First-principles data

tetragonal Fe2Ru9Cu (space group P4/mmm), -0.75% (001) biaxial strain by PBEsol => strain normal to the (001) plane 0.755 %
monoclinic Ge2H2Cl4 (space group P21/c) by GW (G₀W₀@r2SCAN) => theoretical smallest direct gap 7.009 eV
trigonal CsGeBiBr6 (space group P312) by PET-OMAD-S (machine-learned potential) => bulk modulus 13 GPa
orthorhombic CoPtNi3Al3 (space group Amm2), +1% (010) biaxial strain by r2SCAN => volume 12.1 Å³ per atom
In2SnCl4 (space group C2/m) by DD-RSH-CAM => theoretical smallest direct gap 3.440 eV
tetragonal Sc5Ag4Al (space group P4/mmm) by r2SCAN => volume 19.8 Å³ per atom
tetragonal TiFe2In (space group P4/mmm) by HSE06 (remark: doubtful) => largest spin moment on one atom 2.492 μB
tetragonal YFe2C2 (space group I4/mmm) by r2SCAN => volume 11.2 Å³ per atom
tetragonal CaB2Te4 (space group I4/m) by PBEsol (remark: doubtful) => mean electronic relative permittivity 9.672, long-wavelength refractive index (mean over directions) 3.110
monoclinic Cu2CaGeTe4 (space group C2) by PBE0-1/3 (remark: doubtful: it includes the strain energy of another functional's geometry) => energy relative to the I-42m order 62.32 meV/atom
HfZrSeO5 (space group Pm) by optPBE-vdW => volume 13.9 Å³ per atom
Ca3Y (space group P4/nmm) by optPBE-vdW => density of states within about 0.2 eV of the Fermi level 1.371 states/eV per atom
orthorhombic BaCu2Se2, +2.4% (001) biaxial strain by r2SCAN => volume 22.4 Å³ per atom; vs observed: unstrained BaCu2Se2 (Pnma): volume = 21.78 Å³/atom (diffraction)
triclinic CsH5P2O8 (space group P-1), +1.5% (100) biaxial strain by AM05 => theoretical band gap 5.85 eV
trigonal Re2VS4Te2 (space group P3m1) by r2SCAN+D3(BJ) => theoretical band gap 0.00 eV
tetragonal SrCaMgGa7 (space group P-4m2) by PET-OMat-S (machine-learned potential) => formation energy -0.39 eV per atom
rhombohedral YCuO3 (space group R-3c), +1.6% (0001) biaxial strain by PBEsol+DMFT => largest lasting moment of a d shell in the paramagnet 0.125 μB, largest instantaneous moment of a d shell 0.944 μB, mass enhancement of the quasiparticles 1.342
orthorhombic SnTe (tin telluride) (space group Pnma) by LDA => theoretical band gap 0.29 eV; vs observed: SnTe (NaCl type, Fm-3m): band gap = 0.18 eV (at L)
monoclinic HfZr2VTe8 (space group P2/m) by r2SCAN+D3(BJ) => bulk modulus 29 GPa
triclinic C12H10Br2CdN2O4 (space group P-1) by OFR2 (remark: doubtful: it includes the strain energy of another functional's geometry) => formation energy -0.38 eV per atom
rhombohedral K2InBiCl6 (space group R3) by MACE-MPA-0 (machine-learned potential) => elastic constant C44 7.41 GPa, Poisson's ratio (Hill average) 0.356, longitudinal speed of sound in a polycrystal 2.816 km/s, transverse speed of sound in a polycrystal 1.332 km/s, elastic Debye temperature 135.0 K
Mg2Ta2O7 (space group C2/m), -0.5% uniaxial strain along [100] by r2SCAN => onset of strong absorption (10 per μm) 5.072 eV, reflectance at 589 nm 10.19 %, refractive index at 589 nm 1.938, extinction coefficient at 589 nm 0.000, refractive index at 193 nm 2.251, extinction coefficient at 193 nm 0.537
hexagonal MoNi5 (space group P-62m), under an applied pressure of 15 GPa by PBEsol => volume 10.5 Å³ per atom
tetragonal Fe5CoNi2 (space group I4/mmm) by PBEsol => volume 10.9 Å³ per atom